First-principles data

formula & symmetry & case & functional & remark & calculated band gap [eV] & measured \\
\hline
Zr4NbPd3 & - & (110) surface slab, about 7 Å thick, with Ag for the outermost Pd & DFT (r2SCAN) & - & 0.00 & - \\
Zn3CdSTe3 & No. 160 & - & DFT (PBEsol) & - & 0.81 & - \\
YCuP & - & (11-20) film, about 8 Å thick (on the ordered crystal's own axes), with Ag for the outermost Cu & HISS & - & 0.00 & - \\
LaOH & No. 216 & (110) surface, 7.9 Å film & HSE12s & - & 4.28 & - \\
PdNb2Te6 & C2/m & sheet, 1 layer & optB88-vdW & - & 0.00 & - \\
MgTi2Ir2 & P4/mbm & - & hybrid DFT (HSE06) & - & 0.00 & - \\
Tl2HfSe3 & No. 11 & two-dimensional crystal, 1 layer & HISS+SOC & - & 1.39 & - \\
ZnYInGeN4 & C2 & - & TPSSh & - & 1.96 & - \\
CsMnBiCl6 & No. 149 & (11-20) surface, 10.2 Å film & AM05 & - & 1.98 & - \\
CsLiTeCl6 & No. 149 & (11-20) surface, 6.6 Å film & DFT (LDA) & - & 1.11 & - \\
CdSn4Te5 & No. 79 & (100) surface, 9.8 Å film & mTASK & - & 0.43 & - \\
Fe4Pd5 & No. 139 & (100) surface, 8.0 Å film & HSE12 & - & 0.00 & - \\
aragonite calcium carbonate & No. 62 & (001) surface, 11.9 Å film & hybrid DFT (HSE06) & - & 5.52 & - \\
ordered In0.6Ga0.4P & No. 119 & - & DFT (PBEsol) & doubtful: it relaxed to a cell whose proportions differ from the given one's by over 8% & 0.86 & - \\
LiTl2GaF6 & No. 164 & - & DFT (PBEsol) & - & 4.69 & - \\
Au8Ag & - & (110) surface slab, about 12 Å thick ({100} on the underlying cubic axes), with Pd for the outermost Au & hybrid DFT (HSE06) & - & 0.00 & - \\
Li2PtAl & F-43m & - & DFT (PBEsol) & - & 0.00 & - \\
Zn3CdTa2N6 & No. 5 & - & DD-r²SCANH & - & 2.66 & - \\
Sr2GaSbP & No. 11 & - & DFT (LDA) & - & 0.00 & - \\
post-perovskite MgGeO3 & Cmcm & (110) surface, 8.1 Å film & HISS+SOC & - & 4.68 & bulk MgGeO3 (Pbca): optical gap = 5.68 eV (polycrystal, 295 K, diffuse reflectance) \\
Nb5Rh & No. 10 & - & hybrid DFT (HSE06) & - & 0.00 & - \\
ZrNbSb & No. 62 & - & hybrid DFT (HSE06) & - & 0.00 & - \\
BaSiTe3 & No. 2 & - & hybrid DFT (HSE06) & - & 1.44 & - \\
Ir2ZnGa & No. 123 & (110) surface, 10.6 Å film & DFT (r2SCAN) & - & 0.00 & - \\
Cu3SbS4 & Pmn21 & - & DFT (PBEsol) & - & 0.00 & Cu3SbS4 (famatinite, I-42m): band gap = 0.74 eV (298 K) \\
La2IrGe & - & (100) surface slab, about 11 Å thick (on the ordered crystal's own axes), with Sc for the outermost La & vdW-DF3-opt2 & - & 0.00 & - \\
Ba2PtSi & No. 160 & (11-20) surface, 4.3 Å film & hybrid DFT (HSE06) & - & 0.00 & - \\
Ni3CdO7 & No. 148 & - & hybrid DFT (HSE06) & - & 2.56 & - \\
Rb2NbO3F & - & (100) film, about 10 Å thick, with K for the outermost Rb & HSEsol & - & 2.05 & - \\
Hf6CN2 & P-31m & (11-20) surface, 5.6 Å film & HISS & - & 0.00 & - \\
Y2HfGa2 & - & (100) surface slab, about 14 Å thick (on the ordered crystal's own axes), with Pb for the outermost Ga & DFT (r2SCAN) & - & 0.00 & - \\
TaAu & P4/mmm & (110) surface, 12.2 Å film & HSE12s & - & 0.00 & - \\